Crystal & Symmetry & Case & Theory & Remark & ρ(300 K) [μΩ cm] & lab value \\
\hline
LaCo2B2 & I4/mmm & at 12 GPa & GGA-PBEsol & - & 16.0 & LaCo2B2 (I4/mmm) at ambient pressure: resistivity = 70 μΩ cm (polycrystal, 300 K, DC four-probe) \\
tetragonal Pd2AuIn & P4/mmm & - & GGA-PBEsol & - & 9.1 & - \\
cubic MgScCu4 & F-43m & fixed MgYCu4 cell & GGA-PBEsol & - & 15.6 & - \\
BaPtSn2 & R-3m & - & GGA-PBEsol & - & 22.8 & - \\
hcp Rh & - & under 8 GPa pressure & GGA-PBEsol & - & 7.0 & Rh (Fm-3m) at ambient pressure: resistivity = 4.5 μΩ cm (electrical conductivity) \\
trigonal MgCaPt2Al2 & P-3m1 & - & r²SCAN & - & 13.9 & - \\
cubic Cu & Fm-3m & sheared by +1.8% between the [001] and [110] axes & r²SCAN & - & 1.7 & unstrained Cu (fcc, Fm-3m): resistivity = 1.7 μΩ cm (293 K) \\
NbZn2 & P6/mmm & - & GGA-PBEsol & - & 32.5 & - \\
tetragonal CaHfSb & P4/nmm & - & GGA-PBEsol & - & 23.9 & - \\
monoclinic SrAgIn & C2/m & - & r²SCAN & - & 36.5 & - \\
hexagonal HfTa2V3N6 & P-6m2 & - & GGA-PBEsol & - & 29.3 & - \\
trigonal CuPd & P3m1 & fixed RhPd cell & r²SCAN & - & 5.0 & unstrained CuPd (Pm-3m): resistivity = 5.48 μΩ cm (polycrystal, 295 K, resistometry) \\
MoAs & P4/nmm & on the lattice of MoSi & r²SCAN & - & 11.3 & - \\
Y2Pd2Ge & Immm & - & GGA-PBEsol & - & 55.8 & - \\
rhombohedral Ta2WAl3 & R-3m & - & GGA-PBEsol & - & 81.9 & - \\
hexagonal Mo2ZnC & P-6m2 & - & GGA-PBEsol & - & 32.0 & - \\
cubic CaAlLaGa & F-43m & - & r²SCAN & - & 43.7 & - \\
monoclinic VWCN & Pm & fixed TaWCN cell & r²SCAN & doubtful & 32.7 & - \\
HfZrSiP & R3m & - & r²SCAN & - & 118.3 & - \\
WNbSi4 & P4/nmm & - & r²SCAN & - & 17.8 & - \\
monoclinic BaNi2As2 & C2/m & - & r²SCAN & - & 46.3 & BaNi2As2 (I4/mmm): resistivity = 70 μΩ cm (in the basal plane, 295 K, four-probe) \\
NbNi6Ga & P-6m2 & - & GGA-PBEsol & - & 45.1 & - \\
monoclinic TiP4 & C2/m & fixed VP4 cell & GGA-PBEsol & - & 18.4 & - \\
tetragonal PtAgCu2 & P4mm & fixed NiAgCu2 cell & GGA-PBEsol & doubtful & 2.9 & - \\